First-principles data

We ran HSE06+BSE on K3RbI4 in Cmmm and found that its n at 589 nm including e–h interaction is 1.915.
When ZrSnSe$_4$ in C2/m is calculated with r2SCAN-L, the density of states within about 0.2 eV of the Fermi energy is 0.198 states/eV per atom.
We ran optB86b-vdW on Zn$_3$CdS$_2$Se$_2$ in Cm (remark: doubtful: it includes the strain energy of another functional's geometry) and found that its E$_{form}$ is -0.73 eV/atom.
When Na3Ag2AuF6 in C2/m (+1.6% biaxial strain in the (001) plane, other dimensions held) is calculated with rev-vdW-DF2, the calculated band gap is 1.97 eV.
We ran LAK on BaCdO$_2$ in P3$_1$21 and found that its calculated band gap is 2.19 eV.
We ran PBEsol on MgBe2Zn2Se5 in R3m and found that its K$_0$ is 65 GPa.
When ZrSn2Se6 in P-3m1 is calculated with rev-vdW-DF2 (remark: doubtful: the gap is so narrow that the bands may be inverted), the electron band mass is 0.41 mₑ.
When Ta$_2$AsP in Pmc2$_1$ is calculated with r2SCAN+SOC, the density of states within about 0.2 eV of the Fermi energy is 0.350 states/eV per atom.
When Sc$_2$S$_2$Te in Immm (+4.5% biaxial strain in the (100) plane, other dimensions held) is calculated with PBEsol0, the calculated E$_g$^dir is 2.815 eV.
When Au$_2$SbTe in Amm2 is calculated with MACE-MPA-0 (machine-learned potential), the E$_{form}$ is -0.04 eV/atom.
When zinc-blende BeSe in F$\bar{4}$3m (+1.2% biaxial strain in the (111) plane) is calculated with evGW0@r2SCAN, the calculated band gap is 4.08 eV. When unstrained BeSe (F-43m) is measured, the band gap is 4.0 eV.
When Sc$_3$Zr$_3$Ru$_3$CuPt$_2$ in Imm2 is calculated with PBEsol, the K$_0$ is 164 GPa.
When In$_3$Ga$_3$Sb$_2$P$_4$ in Cm (-1.6% biaxial strain in the (001) plane) is calculated with PBEsol (remark: doubtful: the gap is so narrow that the bands may be crossed or inverted), the calculated band gap is 0.02 eV.
We ran MACE-MPA-0 (machine-learned potential) on RbYRuH6 in F-43m (remark: without LO-TO splitting) and found that its top zone-centre optical mode is 1754 cm-1.
When Mn$_3$CrRu$_4$ in Im$\bar{3}$m is calculated with PBEsol, the K$_0$ is 252 GPa.
When W2IrRh in P4/mmm is calculated with PBEsol, the ρ × λ (directional average) is 8.207 10⁻¹⁶ Ω m², the ρ$_{0λ}$ within the basal plane is 7.238 10⁻¹⁶ Ω m², the ρ$_0$ × λ (∥ c) is 11.21 10⁻¹⁶ Ω m², the ν$_{VRH}$ is 0.267, the longitudinal sound velocity v$_l$ (polycrystalline) is 5.608 km/s and the transverse elastic wave velocity in the polycrystal is 3.161 km/s.
When SbBP$_2$ in P3m1 is calculated with rev-vdW-DF2, the density of states within about 0.2 eV of the Fermi energy is 0.351 states/eV per atom.
We ran revTPSS on Ag3AuTeSe in R3 (-0.8% biaxial strain in the (0001) plane) and found that its energy relative to the unstrained structure is 0.907 meV/atom and its ⟨σ$_∥$⟩ (tension positive) is -0.751 GPa.
We ran r2SCAN on Ag$_2$ZnSiS$_2$Se$_2$ in Fmm2 and found that its E$_{form}$ is -0.51 eV/atom.
When Nb3In in Cmmm is calculated with HSE06 (remark: doubtful: it includes the strain energy of another functional's geometry), the E$_{form}$ is -0.02 eV/atom.
We ran r2SCAN on CaNiGa$_2$ in Cmcm and found that its mass per unit volume is 5.507 g/cm3, its avg. NN distance r$_{NN}$ is 2.540 angstrom, its cell length a is 4.008 angstrom, its b-axis lattice constant is 10.40 angstrom, its unit cell dimension c is 6.896 angstrom and its average Ni-site bond length (9 nearest neighbors) is 2.641 angstrom. Experiment gives it a = 4.058, b = 10.364, c = 6.959 Å (293 K, diffraction, on the paper's own axes).
When AgIn$_3$As$_2$Se$_2$ in P$\bar{4}$m2 is calculated with PBEsol, the elastic tensor component C$_{44}$ is 24.44 GPa, the ν$_{VRH}$ is 0.344, the longitudinal sound velocity v$_l$ (polycrystalline) is 3.753 km/s, the transverse elastic wave velocity in the polycrystal is 1.832 km/s and the θ$_D$ from elastic constants is 202.3 K.
We ran PBEsol on Mg3Te2S in Cc and found that its lowest ω$_{opt}$(Γ) (< 0 if imaginary) is 41.55 cm-1, its orientationally averaged electronic relative permittivity ε$_r$,∞ is 5.304 and its polarization-averaged long-wavelength refractive index is 2.303.
We ran r2SCAN+SOC on CaPbC4N4S4 in C2 and found that its E$_{form}$ is -0.25 eV/atom.
When NaLa$_2$InTe$_4$ in P2/m is calculated with PBEsol, the θ$_D$ from elastic constants is 174.4 K.
We ran r2SCAN+rVV10 on AlGa$_3$SnSb$_2$Te in Cm (remark: doubtful: it includes the strain energy of another functional's geometry) and found that its energy relative to the composition-weighted average of Ga$_4$SnSb$_2$Te and Al$_4$SnSb$_2$Te in their I$\bar{4}$2m forms is 0.996 meV/atom.
We ran HSE06 on Fr$_2$K$_2$OCl$_2$ in I4/mmm and found that its maximum phonon frequency at Γ (simulation cell) is 248.6 cm-1.
When Ti$_2$AgAl$_3$ in Cmmm is calculated with r2SCAN, the cell length a is 3.954 angstrom, the b-axis lattice constant is 12.41 angstrom, the unit cell dimension c is 3.922 angstrom, the mass per unit volume is 4.910 g/cm3, the avg. NN distance r$_{NN}$ is 2.785 angstrom and the shortest Ag nearest-neighbour distance is 2.784 angstrom.
We ran rev-vdW-DF2 on ScNbSn in P4/nmm (on the lattice of ScNbGe) and found that its density of states within about 0.2 eV of the Fermi energy is 0.945 states/eV per atom.
When HfCuNiAl in F$\bar{4}$3m is calculated with LDA, the volume is 13.6 A^3/atom.
We ran rVV10 on Sn$_2$ZrF$_8$ in C2/m (-2.4% biaxial strain in the (001) plane) and found that its maximum distance from Sn to its first-shell neighbors is 2.425 angstrom and its out-of-plane strain ε$_⊥$ for the (001) orientation is 3.711 %.
When Ga2B2P3Sb in R3m is calculated with SCAN, the hole eff. mass (directional harmonic avg.) is 0.234 mₑ.